DFT results

Within r²SCAN+rVV10, CsCuTe4 (space group No. 19) is found to have a volumetric mass density of 5.22 g cm⁻³, an E_compound − E_competing phases of 47 meV per atom and a cohesive energy of 2.85 eV atom⁻¹. In the lab, FeSbS (P21/c) shows a density of 6.72 g/cm³ (gudmundite, mineral, specific gravity). gudmundite (FeSbS) was studied in r2SCAN, where its volumetric mass density equals 7.06 g cm⁻³, its E_compound − E_competing phases equals 114 meV per atom and its cohesive energy equals 3.64 eV atom⁻¹. Ga5As3Te3 (space group No. 157) was studied in PBE, where its volumetric mass density equals 5.24 g cm⁻³, its E_compound − E_competing phases equals 43 meV per atom and its cohesive energy equals 2.96 eV atom⁻¹. Within G0W0 with the Bethe-Salpeter equation (from r²SCAN), LiAl(SO4)2 (space group C2/m) is found to have a lowest direct excitonic transition energy from G₀W₀ and the Bethe–Salpeter equation of 8.77 eV and a calculated Eb of the optical-gap exciton of 1.36 eV. Within r²SCAN+rVV10, PbICl (space group P-62m) is found to have a ΔHf of -1.1 eV atom⁻¹. HoMgHO2 (space group No. 160) was studied in HSE06 (remark: 4f levels left out), where its calculated direct band gap equals 5.41 eV. NaCuGa2Te4 (space group No. 82) was studied in HSEsol, where its magnetic moment per atom equals 0.0 μB/atom. Within r2SCAN, GdTaOs2 (space group No. 225) is found to have a volumetric mass density of 16.89 g cm⁻³, a cohesive energy of 7.17 eV atom⁻¹ and a DOS at EF of 0.15 per eV per atom. Within HSEsol, SrMgZnN2 (space group No. 156) is found to have a volume per atom of 13 Å³ per atom. Within PBE, KTiSe2 (space group No. 166) is found to have a largest local moment of 0.81 Bohr magnetons, a saturation magnetisation μ_0M_s of 0.00 T, a Fermi-level spin polarization magnitude of 0.0 % and an E(lowest non-FM order) − E(FM) of -1 meV per magnetic atom. K2BiBS4 (space group No. 11) was studied in r²SCAN+rVV10, where its calculated band gap equals 2.1 eV. KUN2 (space group No. 166) was studied in r2SCAN, where its volumetric mass density equals 7.30 g cm⁻³, its E_compound − E_competing phases equals -75 meV per atom and its cohesive energy equals 5.22 eV atom⁻¹. Within r2SCAN, Cr3Hf4S8 (space group No. 12) is found to have a magnetic moment per atom of 0.8 μB/atom. Within r²SCAN+U, NaLaNiRuO6 (space group C2/c) is found to have a volumetric mass density of 5.97 g cm⁻³ and a DOS at EF of 0.32 per eV per atom. NbO2I (space group No. 62) was studied in HSE06, where its calculated band gap equals 1.9 eV. K2PdTe (space group Cmcm) was studied in r2SCAN, where its magnetic moment per atom equals 0.0 μB/atom. When GdPdSn (Pnma) is measured, the volume is 22.08 Å³/atom (diffraction). GdPdSn (space group No. 62) was studied in PBE, where its volume per atom equals 23 Å³ per atom. Within r2SCAN, LuRuB2 (space group No. 62) is found to have a volumetric mass density of 10.42 g cm⁻³, an E_compound − E_competing phases of -16 meV per atom, a cohesive energy of 6.46 eV atom⁻¹ and a DOS at EF of 0.58 per eV per atom. Within r2SCAN, KOsO4 (space group No. 82) is found to have a ΔHf of -1.4 eV atom⁻¹. Within r2SCAN, inverse trirutile Mn2TeO6 (space group No. 136) is found to have a largest local moment of 3.32 Bohr magnetons, a saturation magnetisation μ_0M_s of 0.00 T and an E(lowest non-FM order) − E(FM) of -39 meV per magnetic atom. Within PBEsol+U+V (U and V by linear response), Co2SiO4 (space group No. 227) (element: Co) is found to have a largest atomic magnetic moment from PBEsol+U+V of 2.62 Bohr magnetons. CuGaP2S6 (space group No. 163) was studied in r²SCAN+rVV10, where its calculated band gap equals 0.9 eV. Within r2SCAN, Sm7Tl6Si2 (space group No. 65) is found to have a volume per atom of 27 Å³ per atom. TiWO4 (space group No. 109) was studied in r2SCAN, where its volumetric mass density equals 7.50 g cm⁻³, its E_compound − E_competing phases equals 93 meV per atom, its cohesive energy equals 6.62 eV atom⁻¹ and its DOS at EF equals 0.10 per eV per atom.